Within r2SCAN, monoclinic thorium osmium oxide ThOs2O6 (space group P2_1/m) is found to have a volume of 12 Å³ per atom.
Within r2SCAN, Zr2TiCu3 (space group P63/mmc) is found to have a volume of 16 Å³ per atom.
tetragonal lanthanum osmium arsenide LaOsAs (space group P4/nmm) (spin-unpolarized) was studied in PBE, where its volume equals 22 Å³ per atom.
Within HSE06, Na2S (space group Pnma) is found to have a volume of 21 Å³ per atom. Experiment gives Na2S (Fm-3m) a volume of 23.39 Å³/atom (diffraction).